Calculated properties

Sn2Pd2TiZr (P-4m2), 2 GPa; DFT (PBE); volume: 20.6 Å³/atom
YSc2In3N6 (C2/m); PET-OMAD-S (machine-learned potential); volume: 12.4 Å³/atom
ordered In0.5Al0.5N (I-42d); DFT-LDA; volume: 12.4 Å³/atom
HfSi3C4 (P3m1); DFT (PBEsol); volume: 11.6 Å³/atom
ordered Ge0.125Si0.875 (P-43m), biaxial ε_∥ = -0.75%, (001) plane; DFT (PBE); volume: 20.6 Å³/atom
fluorite-type CuAl2; SevenNet-0 (machine-learned potential); volume: 16.0 Å³/atom; vs measured: CuAl2 (I4/mcm): volume = 14.96 Å³/atom (diffraction)
ordered Ge0.5Si0.5O2 (Ima2); MACE-MPA-0 (machine-learned potential); volume: 21.0 Å³/atom
AlGaInP3 (P3m1); r2SCAN meta-GGA; volume: 22.1 Å³/atom
AlRh4Zr2Sb (R-3m), biaxial ε_∥ = -2%, (0001) plane; DFT (PBEsol); volume: 16.0 Å³/atom
GaB5N4P2 (Amm2), 4.5 GPa; GFN1-xTB (tight binding); volume: 10.5 Å³/atom
rock-salt indium monotelluride; DFT (PBE); volume: 31.1 Å³/atom; vs measured: volume = 29.22 Å³/atom (diffraction)
simple cubic germanium; DFT-LDA; volume: 18.5 Å³/atom; vs measured: Ge (Fd-3m): volume = 22.63 Å³/atom (298 K, diffraction)
α-lead(II) fluoride (Pnma); DFT-LDA; volume: 14.9 Å³/atom; vs measured: volume = 15.91 Å³/atom (diffraction)
Sr2HfMnO6 (P4/mmm); PET-OMat-S (machine-learned potential) (remark: not the ground state); volume: 13.1 Å³/atom
Ge2SbGaTe5 (P3m1), +1.2% strain applied along the [0001] axis; rev-vdW-DF2; volume: 28.6 Å³/atom
Hg4SnSeTe4 (R3m); DFT (PBEsol); volume: 26.9 Å³/atom
B2 cobalt aluminide; DFT-LDA; volume: 10.8 Å³/atom
Co2LaBO6 (R32); DFT (PBE); volume: 10.6 Å³/atom
ordered KCl0.5Br0.5 (P4/mmm); PET-OMAD-S (machine-learned potential); volume: 28.3 Å³/atom
VTa2CN2 (Amm2); PET-MAD-S 1.6 (machine-learned potential); volume: 11.1 Å³/atom
YMn4Si4 (P42/n); DFT (PBE); volume: 14.6 Å³/atom
HfCrAgS4 (P2/m), +0.8% strain applied along the [100] axis; DFT (PBEsol); volume: 19.3 Å³/atom
WTiSi4 (Amm2), biaxial ε_∥ = +0.8%, (001) plane; SevenNet-0 (machine-learned potential); volume: 14.2 Å³/atom
VZrF6 (Fm-3m); r2SCAN meta-GGA; volume: 16.9 Å³/atom; vs measured: volume = 16.74 Å³/atom (diffraction)